Simulation summary

* FeKCl3 (space group Pnma), +1.5% isotropic strain within the (010) plane: DFT (PBEsol) maximum local spin moment 3.411 μB, elastic strain energy 0.911 meV atom⁻¹, mean biaxial stress (tension positive) 0.693 GPa [measured: unstrained FeKCl3 (Pnma): ordered moment = 4.1 μB (for Fe, 4.2 K, neutron powder diffraction)]
* Ag3TaSb2O9 (space group P-3m1): DFT (PBE) calculated band gap E_g 1.41 eV
* LiBPbO4 (space group I-4): DFT (PBE) calculated density 5.636 g/cm3, average nearest-neighbor distance ⟨d_NN⟩ 1.646 Å, length of lattice vector a 4.876 Å, c lattice constant 7.163 Å, mean distance d_avg of the 4 nearest atoms from the Pb site 2.121 Å
* Mo2VZr (space group P2/m): DFT (PBEsol) (remark: without LO-TO splitting) highest-frequency Γ mode without LO–TO splitting 270 cm^-1
* Cd2VGe (space group P4/mmm): DFT (PBE) net spin moment 0.55 μB/atom
* Ti2PbSrO6 (space group Imm2), [001] axis strained uniaxially by -1.5%: MACE-MPA-0 (machine-learned potential) mean atomic volume 12.6 Å3/atom
* SnZr3Ba4O12 (space group P4/mmm), +2% isotropic strain within the (001) plane: MACE-MPA-0 (machine-learned potential) (remark: without LO-TO splitting) highest-frequency Γ mode without LO–TO splitting 738 cm^-1
* RhHfGe (space group P-62m), (0001)-plane biaxial strain: +2%, cell clamped out of plane: r2SCAN meta-GGA (remark: doubtful) elastic strain energy 15.34 meV atom⁻¹
* KB2C6 (space group Amm2), [010] axis strained uniaxially by +1.5%: DFT (PBE) longest B–X distance (X = first-shell neighbor) 1.541 Å, mean transverse strain ε_trans -0.204 %
* Cd5S4Se (space group R3m), at 4 GPa: MACE-MPA-0 (machine-learned potential) mean atomic volume 25.2 Å3/atom
* CaSrS2 (space group R-3m): DFT-LDA elastic-constant Debye temperature T_D 397.4 K
* Zn3Ta (space group Pm-3m): DFT-LDA B_0 174 GPa
* Sc4MnMgSe8 (space group F-43m): DFT (PBEsol) calculated density 4.415 g/cm3, average nearest-neighbor distance ⟨d_NN⟩ 2.559 Å, length of lattice vector a 11.03 Å, mean distance d_avg of the 4 nearest atoms from the Mn site 2.488 Å
* Hg5Se2Te3 (space group Cm): revTPSS calculated band gap E_g 0.00 eV
* Mo3WS8, 2D slab, uniaxially strained by +4.5% along a shortest lattice vector, transverse dimensions unchanged: r2SCAN meta-GGA hole eff. mass (directional harmonic avg.) 1.639 mₑ, elastic strain energy 23.43 meV atom⁻¹, uniaxial stress as force per unit width (positive for tension) 5.523 N/m
* BaNa4S2Br2 (space group P4/mmm), at the lattice parameters of Na4BaS2I2: DFT (PBEsol) average nearest-neighbor distance ⟨d_NN⟩ 2.884 Å, mean distance between the Br site and its first-shell neighbors 3.340 Å
* Fe2AsO5 (space group Imma): DFT (PBE) (remark: doubtful) density of states within about 0.4 eV of the Fermi energy 0.261 states/eV per atom
* ZrTiSrBaO6 (space group F-43m): r2SCAN meta-GGA (remark: doubtful) hole eff. mass (directional harmonic avg.) 1.196 mₑ
* Mn9CaSi2 (space group I41/amd): DFT (PBE) enthalpy of formation -0.06 eV/atom
* ZrHfGe4Si2O16 (space group C2/m), -2.25% isotropic strain within the (001) plane: PET-MAD-S 1.6 (machine-learned potential) elastic strain energy 12.12 meV atom⁻¹, mean biaxial stress (tension positive) -8.947 GPa
* NbTaO5 (space group P21/m), [010], [100] shear strain component = +3.38%: DFT (PBE) electron band mass 0.65 mₑ
* Co3Mn (space group Pm-3m): r2SCAN meta-GGA (remark: doubtful) net spin moment 2.26 μB/atom [measured: Co0.75Mn0.25 (alloy, Fm-3m): saturation moment per atom = 0.5 μB (magnetisation)]
* zinc-blende CdSe: DFT-LDA calculated band gap E_g 0.40 eV [measured: band gap = 1.7 eV (zincblende, 300 K)]
* V4Fe3CrO16 (space group C2): PBE+U net spin moment 0.08 μB/atom
* Cd3MgS4 (space group Amm2), [001] axis strained uniaxially by -4.5%: PET-OMat-S (machine-learned potential) elastic strain energy 4.276 meV atom⁻¹, axial stress under uniaxial loading (tensile positive) -1.122 GPa
* Hg2SeTe (space group P3m1): SevenNet-0 (machine-learned potential) polycrystalline shear modulus in the Voigt-Reuss-Hill approximation 6.52 GPa, isotropic Young's modulus in the Voigt–Reuss–Hill (VRH) scheme 18.45 GPa, C11 44.59 GPa, C12 34.25 GPa, C13 29.62 GPa, C33 50.29 GPa
* ZnMgSi2N4 (space group P21), [100] axis strained uniaxially by -0.8%: PBE+D3 calculated band gap E_g 3.81 eV
* CuKH2O2 (space group C2): MACE-MPA-0+D3(BJ) (machine-learned potential) enthalpy of formation -1.09 eV/atom
* TaW (space group Pm-3m): PET-MAD-S 1.6 (machine-learned potential) elastic-constant Debye temperature T_D 234.2 K
* MgSrGe (space group F-43m): DFT (PBE) electron band mass 0.09 mₑ
* InOBr (space group Pmmn), +4.5% uniaxial strain along [010]: PBE+D2 calculated band gap E_g 1.94 eV
* SiO2 (space group P41212), external pressure of 6 GPa: BKS (force field) mean atomic volume 11.4 Å3/atom [measured: SiO2 (P3221) at ambient pressure: volume = 12.56 Å³/atom (298 K, diffraction)]